We ran GAM on TaNbAs4 (space group Cm) (+3% uniaxial strain along [001]) and found that its cell volume per atom is 18 Å^3/atom. We ran HSE06 on HfZrTi₂Ta₄Ge₄ (space group Amm2) (under 4 GPa) and found that its cell volume per atom is 17 Å^3/atom. We ran LDA on Ga₅SbAs₄ (space group I4̄) and found that its cell volume per atom is 23 Å^3/atom. When Pb₄CdSTe₄ (space group R3̄m) (+0.8% (0001) biaxial strain) is calculated with r²SCAN, the cell volume per atom is 32 Å^3/atom. We ran PBEsol on Ca₄SnN₄ (space group P1̄) and found that its cell volume per atom is 16 Å^3/atom. When HfZr₂Pt₃Ni₃Zn₃ (space group Imm2) is calculated with HSE06, the cell volume per atom is 15 Å^3/atom. When TlScF₆ (space group R3̄) (under 5 GPa) is calculated with r²SCAN, the cell volume per atom is 13 Å^3/atom. When Mn₃Ge (space group Fm3̄m) is calculated with r2SCAN+rVV10, the cell volume per atom is 14 Å^3/atom. When Ge₂Si₃C₃ (space group P3m1) is calculated with PET-OMAD-S (machine-learned potential), the cell volume per atom is 13 Å^3/atom. We ran r²SCAN on Sc₂GaAlN₄ (space group I4̄) (+0.8% (001) biaxial strain) and found that its cell volume per atom is 13 Å^3/atom. We ran GFN1-xTB (tight binding) on Si₃C (space group P6₃mc) and found that its cell volume per atom is 16 Å^3/atom. When gray tin (Sn) (-1.2% (001) biaxial strain) is calculated with GFN1-xTB (tight binding), the cell volume per atom is 34 Å^3/atom. In the lab, unstrained Sn (Fd-3m) shows a volume of 34.19 Å³/atom (diffraction).